DFT results

In experiments on undoped AgAlTe2 (I-42d), the band gap is 2.35 eV. At the HSE level, Fe(Al) in tetragonal silver aluminum telluride (I-42d) (1 in 8) (remark: doubtful) shows a calculated largest gap near E_F of 1.113 eV.

At the r²SCAN level, the (100) tetragonal Ti2ZrHfAs2 surface (I4mm) (3.7 Å film) shows a surface formation energy of 2.00 J m-2.

At the r²SCAN level, tetragonal GaInLi2S4 (I-4) shows a length of lattice vector a of 5.640 Å and a cell length c of 10.76 Å.

At the HSE level, the (100) orthorhombic NaK2I3 surface (Immm) (7.2 Å film) shows a calculated min. direct gap of 3.973 eV.

According to HISS, Mg2MnCl6 (C2/m) has a net magnetization of 0.56 μB/atom.

At the GGA-PBEsol level, the (100) tetragonal OsThSi3 surface (I4mm) (8.4 Å film) shows a surface formation energy of 1.72 J m-2.

According to optB88-vdW, rhombohedral InAu2Ba (R-3m) has a N(E) within ~0.4 eV of E_F of 0.534 states/eV per atom.

According to MACE-MPA-0 (machine-learned potential), tetragonal InK3Br4 (I4/mmm) has an E_f of -1.62 eV per atom.

At the HSE level, a neutral Ga-on-Sc antisite in Sc2In3GaN6 (C2/m) (36-atom cell) (remark: doubtful: the cells may differ in a second way, such as a distortion that only some of them made, so their differences needn't come from the stated change) shows a calculated largest gap near E_F of 1.585 eV and a calculated occupied-unoccupied gap of 1.585 eV.

At the HISS level, Ni(Al)^0 in tetragonal Al2AgNi (P4/mmm) (32-atom cell) shows a N(E) within ~0.4 eV of E_F of 0.232 states/eV per atom.

At the GGA-PBEsol level, Ti2Ru4PtAl3 (R3m) shows an E_f of -0.85 eV per atom.

According to r²SCAN, the (10-10) surface of IrAl2 (P-62m) (6.1 Å film) has an electron work function of 4.67 eV.

According to PET-OMat-S (machine-learned potential), the (001) orthorhombic In2NiY surface (Cmcm) (10.9 Å film) has a surface formation energy of 1.15 J m-2.

According to r²SCAN, monoclinic SnPb4SSe4 (C2/m) (remark: doubtful) has a hole eff. mass (directional harmonic avg.) of 0.118 m_e.

At the r²SCAN level, hexagonal ScLuY2O6 (P-6m2) shows a calculated largest gap near E_F of 3.534 eV and a calculated occupied-unoccupied gap of 3.534 eV.

According to r²SCAN, Au(Cu) (site 4 of 4) in rhombohedral CuCo (R3m) (6.25% Au) has a N(E) within ~0.4 eV of E_F of 0.585 states/eV per atom, an electron spin polarization in an energy window around E_F of -51.08 %, a net spin magnetization integrated over the cell of 28.42 μ_B and a largest local spin magnetic moment μ_spin of 1.922 μ_B.